First-principles data

We ran vdW-DF2 on Sr2LaFeO6 (Fm-3m) (remark: not the ground state) and found that its atomic volume is 15.2 Å³ per atom. When CaLi₂ (Fd-3m) is calculated with DFT (r2SCAN), the atomic volume is 28.5 Å³ per atom. Experiment gives it a volume of 28.94 Å³/atom (diffraction). When V₂SiMoC₄ (P3m1) is calculated with PET-MAD-S 1.6 (machine-learned potential), the atomic volume is 11.4 Å³ per atom. When ZnSeF (C2) (+1.6% biaxial strain in the (001) plane) is calculated with hybrid DFT (HSE06), the atomic volume is 23.4 Å³ per atom. When Rb2AuCl (R-3m) is calculated with hybrid DFT (HSE06), the atomic volume is 40.9 Å³ per atom. When Au3Sn2In (P-6m2) is calculated with DFT-LDA, the atomic volume is 21.5 Å³ per atom. When GeSi₃C₄ (P-4m2) is calculated with DFT (r2SCAN), the atomic volume is 10.7 Å³ per atom. We ran MACE-MPA-0 (machine-learned potential) on BaSrMgAs2 (Cmc21) (at 1.5 GPa) and found that its atomic volume is 29.5 Å³ per atom.